DFT results

r2SCAN+D4 predicts that La6AuTe5 (P-3m1, #164) has a heat of formation of -1.66 eV/atom. r²SCAN predicts that HfAs2O7 (C2/c, #15) has a heat of formation of -2.06 eV/atom. r²SCAN gives Y4ON3 (I4/mmm) a heat of formation of -2.31 eV/atom. PBEsol predicts that KNi4P3 (P4/mmm) has a heat of formation of -0.53 eV/atom. PBEsol gives LiZr2Nb2Ge2O (P4/nmm, #129) a heat of formation of -1.14 eV/atom. r²SCAN predicts that NaCa3GeSe3 (I-43m, #217) has a heat of formation of -1.71 eV/atom. r2SCAN+rVV10 gives K16Cd8OTe15 (Pmc21) a heat of formation of -1.03 eV/atom. r²SCAN predicts that Ba3CaMgSi2N6 (P-1, #2) has a heat of formation of -1.18 eV/atom. r²SCAN gives VW8O25 (P21/m) a heat of formation of -2.32 eV/atom. r²SCAN gives KNb12C8Se8 (P-3m1, #164) a heat of formation of -0.83 eV/atom. r²SCAN gives YAsS (Pnma, #62) a heat of formation of -1.80 eV/atom. r2SCAN+rVV10 predicts that LiMg2CdAlS5 (Cc) has a heat of formation of -1.38 eV/atom. r²SCAN gives Ca12Si3O16(OH)4 (P21212, #18) a heat of formation of -2.93 eV/atom. HSE06 gives Mg4W3TeO16 (C2, #5) a heat of formation of -2.20 eV/atom. r²SCAN predicts that Zr4Ru3Si (Im-3m, #229) has a heat of formation of -0.57 eV/atom. r²SCAN predicts that CsCl-type YIr has a heat of formation of -0.86 eV/atom. Measurements on YIr (Pm-3m) find a formation enthalpy of -132 kJ/mol, or -0.683 eV/atom (powder, direct synthesis calorimetry at 1473 K). r²SCAN predicts that CaMnB2O6 (C2/c) has a heat of formation of -2.58 eV/atom. r2SCAN+rVV10 gives stannite Ag2CdGeSe4 (I-42m, #121) a heat of formation of -0.34 eV/atom. r²SCAN gives CoNi3GaGe3 (R3) a heat of formation of -0.17 eV/atom. HSE06 gives CuHgSi3P5 (C2, #5) a heat of formation of -0.20 eV/atom. r2SCAN+rVV10 predicts that Si2O(PO4)2 (P1, #1) has a heat of formation of -2.67 eV/atom. r²SCAN predicts that Ti2GeSi3 (Amm2, #38) has a heat of formation of -0.50 eV/atom. r²SCAN predicts that CsLa2Ir2Si7 (Cmcm, #63) has a heat of formation of -0.70 eV/atom. r²SCAN predicts that Lu6Nb3C8 (P-31m, #162) has a heat of formation of -0.59 eV/atom.